First-principles data

Compound; Space group; Case; Functional; Remark; Theoretical energy gap [eV]; experiment
BaTiO3; Amm2; -; r2SCAN0; -; 4.70; BaTiO3 (P4mm): band gap = 3.2 eV (undoped)
Ru2PtAg; P3m1; at 8 GPa; AM05; -; 0.00; -
ScGaNb2O8; C222; -; DFT (r2SCAN); -; 2.48; -
Sb2Se2Te; R-3m; +2% biaxial strain in the (0001) plane; PBE+D3(BJ); doubtful: the gap is so narrow that the bands may be crossed or inverted; 0.09; -
In3B2P2As3; R3m; -; rSCAN; -; 0.00; -
LaLuAl2O6; R32; -; HSE06@PBE; -; 7.06; -
BaCaZrTiO6; F-43m; -; hybrid DFT (HSE06); -; 3.89; -
TaNbRu6; P4/mmm; -; DFT-LDA; -; 0.00; -
ScIn2BN4; C2/m; -; DFT-LDA; -; 0.40; -
wurtzite-derived magnesium germanium nitride; -; -; HSE06@PBE; -; 4.09; MgGeN2 (Pna21): band gap = 4.28 eV (film, optical transmittance)
Ag2Pb; Fm-3m; on the lattice of Mg2Pb; DFT (PBE); -; 0.00; -
Zr3SiO8; Cmmm; -; hybrid DFT (HSE06); -; 4.14; -
MgO; Fm-3m; -2.4% biaxial strain in the (001) plane; DFT (r2SCAN); -; 5.54; unstrained MgO (rock salt, Fm-3m): band gap = 7.7 eV
LaYCu2Sb4; P4mm; -1.2% uniaxial strain along [100]; DFT (r2SCAN); -; 0.00; -
RuCoPtSi6; Imm2; +0.75% biaxial strain in the (100) plane; DFT (PBEsol); -; 0.00; -
vacancy-ordered double perovskite potassium hexachlorostannate(IV); Fm-3m; +2% uniaxial strain along [111], other dimensions held; PBE0@PBE; -; 4.57; -
BFO; R3c; -1% biaxial strain in the (10-10) plane; DFT (PBEsol); -; 0.00; -
WMoS4; -; sheet; DFT (PBEsol); -; 1.81; -
Fe3Pt2Ni3; Pmmm; +1.5% shear strain between [100] and [010]; DFT (PBEsol); -; 0.00; -
TiSnGe2O8; Cmmm; on the lattice of HfSnGe2O8; DFT (PBEsol); -; 1.43; -
antimony tribromide; C2/m; -2.4% uniaxial strain along [100], other dimensions held; DFT-LDA; -; 2.04; -
AlB3N2As2; Pmm2; on the lattice of AlB3N2P2; optB88-vdW; -; 0.23; -
CaTa2O6; P42/mnm; +2.4% biaxial strain in the (100) plane, other dimensions held; PBE0@PBE; -; 4.89; unstrained CaTa2O6 (phase not stated): band gap = 4.0 eV
sinoite (disilicon dinitride oxide); -; +1% uniaxial strain along [001]; HSE06@PBE; -; 6.43; -
WMoS2Te2; P-6m2; +3.6% shear strain between [11-20] and [1-100]; rev-vdW-DF2; -; 0.00; -
K3SbS3; R3c; -; HSE06@PBE; -; 3.39; -
Ge3Sb2S3Te3; Cm; -0.75% biaxial strain in the (100) plane; r2SCAN+rVV10; -; 0.42; -
Sr2BN2Br; R-3m; -; GW (G0W0 from PBEsol); -; 3.97; -
Mg2PbAsBr3; P4/mmm; on the lattice of Mg2PbPBr3; PBE+D3; -; 0.00; -
CuAu-ordered Ga2AsP; -; -; TASK; -; 1.99; Ga2AsP (alloy, F-43m): band gap = 2.0 eV (300 K)
Cu3In2GaO6; P-3m1; -; DFT (r2SCAN); -; 0.69; -
β-NaS; P63/mmc; +3% biaxial strain in the (11-20) plane; HSE06@PBE; -; 2.17; -